DFT results

At the derived from G0W0 with the Bethe-Salpeter equation (from r2SCAN) level, ZnK2S2 (Ibam) shows a calculated optical bandgap mismatch relative to a target of 3.9 eV of 0.42 eV.

According to r2SCAN+rVV10, Hg3Pd2Cs (P6/mmm) has a crystal density of 10.43 g/cm^3, an energy relative to competing phases of 39 meV per atom, an atomisation energy per atom of 2.24 eV/atom and a density of states at the Fermi level of 0.36 per eV per atom.

At the r²SCAN level, Hf2GaZn2N5 (R3m) shows a volume per atom of 11.9 A^3/atom.

At the r2SCAN+rVV10 level, CuAg3F6 (P2_1/c) shows a calculated minimum vertical gap between the valence and conduction bands of 0.59 eV.

At the spin-polarised G0W0 from r2SCAN (with PBE+U's spin-orbit coupling added) level, MnB2O4 (I-4) (start: r²SCAN) shows a r2SCAN+G0W0 band gap with SOC of 6.84 eV, a conduction band edge spin splitting (r2SCAN+G0W0 with SOC) of 0.00 eV and a spin-orbit-corrected offset of the lowest empty d level above EC in single-shot GW starting from r2SCAN of 0.00 eV.

At the HSEsol level, RhAgK2Cl6 (P2_1/c) shows a calculated minimum vertical gap between the valence and conduction bands of 2.60 eV, a crystal density of 3.53 g/cm^3 and an energy relative to competing phases of 4 meV per atom.

According to r2SCAN+rVV10, K4Mn2OsAs4 (I-42m) has a largest atom-resolved magnetic moment of 3.77 μ_B, a net magnetization of 0.00 T and a ferromagnetic stabilization energy relative to the lowest competing magnetic order of -117 meV per magnetic atom.

At the r2SCAN+rVV10 level, Lu2S3 (Pnma) shows a ΔHf of -2.31 eV/atom.

According to r²SCAN, sodium niobate (Im-3) has a volume per atom of 11.8 A^3/atom. Measurements on NaNbO3 (Pbcm) find a volume of 11.92 Å³/atom (diffraction).

According to r²SCAN, aluminum fluoride (P6/mmm) has a volume per atom of 12.6 A^3/atom. As measured, AlF3 (R-3c) has a volume of 10.90 Å³/atom (diffraction).

According to r²SCAN, Hg3Tm (P6_3/mmc) has a crystal density of 14.10 g/cm^3, an energy relative to competing phases of -48 meV per atom and a density of states at the Fermi level of 0.47 per eV per atom.

At the r²SCAN level, NiMo4SiB2 (I4/mcm) shows a shear elastic modulus of 113.3 GPa and an elastic modulus (E) of 299 GPa.

According to r2SCAN+rVV10, potassium azide (P2/m) has a crystal density of 2.06 g/cm^3, an energy relative to competing phases of 28 meV per atom and an atomisation energy per atom of 4.05 eV/atom. As measured, KN3 (I4/mcm) has a density of 2.04 g/cm³ (293 K).

At the r²SCAN level, NiCo4Mn (P-3m1) shows a crystal density of 8.54 g/cm^3, an atomisation energy per atom of 4.51 eV/atom and a density of states at the Fermi level of 0.924 per eV per atom.

According to r2SCAN+rVV10, Zn2CaN2 (P-3m1) has a volume per atom of 12.1 A^3/atom.

According to PBE, InMg4LaCa4 (P4/mmm) has a largest atom-resolved magnetic moment of 0.10 μ_B, a net magnetization of 0.01 T, a magnitude of the spin polarisation of the Fermi-level density of states of 6 % and a ferromagnetic stabilization energy relative to the lowest competing magnetic order of 2 meV per magnetic atom.

According to r2SCAN+rVV10, harmonic, LiPb2O2Cl (Cm) has a lowest Γ-point optical phonon frequency (r2SCAN, negative if imaginary) of 56 cm^-1, a r2SCAN frequency of the highest-lying Γ phonon before the LO-TO correction of 600 cm^-1, a lowest r2SCAN phonon frequency at zone-boundary points q = G/2 (negative if imaginary) of 23 cm^-1, a r2SCAN most negative phonon frequency (0 if no imaginary modes) of 0 cm^-1, a maximum phonon energy ħω_max (r²SCAN) of 641 cm^-1 and an avg. phonon freq. (DFT, r2SCAN) of 234 cm^-1.

According to PBEsol, copper(II) nitrate (C2/c) has a frontier d-band width of 1.29 eV, a largest transfer integral within the frontier d-band manifold of 0.152 eV, a number of dimensions spanned by the strong hopping paths of 2 and a spread in frontier d-orbital energies εd of 0.00 eV.

According to r²SCAN, MoWNb2Ba4O12 (I4_1/amd) has a ΔHf of -2.90 eV/atom.

According to r²SCAN, Ga2RhEu (Cmcm) has a ΔHf of -0.71 eV/atom.

According to r2SCAN+U+rVV10, V3TeCl7 (P3m1) has a crystal density of 3.27 g/cm^3 and an energy relative to competing phases of 142 meV per atom.

At the r²SCAN level, Bi4Th3 (I-43d) shows a volume per atom of 32.2 A^3/atom.

According to r²SCAN, Ti2Fe3O8 (C2/m) has a volume per atom of 11.1 A^3/atom.

According to r2SCAN with spin-orbit coupling, PbO (R3) has an Eg (r2SCAN+SOC) of 2.40 eV. Experimentally, PbO (tetragonal alpha-PbO, P4/nmm) has a band gap of 1.9 eV (optical measurement).